First-principles data

Within MACE-MPA-0 (machine-learned potential), VCu (Pmma) is found to have an atomic volume of 12.6 Å3/atom. ordered Ga0.5Al0.5N (Pmmn) ((100) biaxial strain, ε = -1%) was studied in vdW-DF-C09, where its atomic volume equals 8.9 Å3/atom. Within PET-OMat-S (machine-learned potential), SrMg6Al2 (P4/mmm) is found to have an atomic volume of 24.5 Å3/atom. anti-ReO3 cuprous nitride was studied in PBEsol+D3(BJ), where its atomic volume equals 13.0 Å3/atom. In the lab, it shows a volume of 13.87 Å³/atom (diffraction). Si7C (P-4m2) was studied in Tersoff (force field), where its atomic volume equals 17.1 Å3/atom. InGa5Bi6 (P3m1) (at 4 GPa) was studied in r²SCAN, where its atomic volume equals 30.6 Å3/atom. CdCo2P2 (I4/mmm) was studied in vdW-DF3-opt2, where its atomic volume equals 13.3 Å3/atom. Nb4Au (I4/m) was studied in vdW-DF3-opt2, where its atomic volume equals 17.7 Å3/atom. Within GGA-PBEsol, B1 barium monotelluride ((001) biaxial strain, ε = -0.75%) is found to have an atomic volume of 41.5 Å3/atom. Measurements on unstrained BaTe (Fm-3m) find a volume of 42.62 Å³/atom (diffraction). Within PET-OMat-S+D3(BJ) (machine-learned potential), silicon monophosphide (P-3m1) ((0001) biaxial strain, ε = -1%) is found to have an atomic volume of 19.1 Å3/atom. When unstrained SiP (Cmc21) is measured, the volume is 20.64 Å³/atom (293 K, diffraction). Tl3VSe4 (I-43m) was studied in r²SCAN+SOC, where its atomic volume equals 29.7 Å3/atom. Within HSE06+D3, magnesium metastannate (P2_1/m) is found to have an atomic volume of 13.6 Å3/atom.